First-principles data

With PET-OMat-S (machine-learned potential), we obtain for SiGe in R3m a volume of 22 Å3/atom. With DFT (PBEsol), we obtain for CdMg3Te6Zn2 in P31m a volume of 32 Å3/atom. Calculations on C2Ge2Si3Sn in Cm with DFT (r2SCAN) yield a volume of 17 Å3/atom. Calculations on Ge2N2O in Cmc21 with DFT (PBE) yield a volume of 14 Å3/atom. As measured, Ge2N2O (Cmc21) has a volume of 13.68 Å³/atom (diffraction). Calculations on rock-salt CTa with DFT (PBE) yield a volume of 11 Å3/atom. Experiment gives it a volume of 11.04 Å³/atom (diffraction). With EAM (force field), we obtain for TiW4 in Fmmm a volume of 16 Å3/atom. Calculations on AgCl2Cu in P-4m2 with PET-OMAD-S (machine-learned potential) yield a volume of 22 Å3/atom. Calculations on Bi2MnTe4 in R-3m with PBE+D3(BJ) yield a volume of 30 Å3/atom. In experiments on it, the volume is 31.69 Å³/atom (diffraction).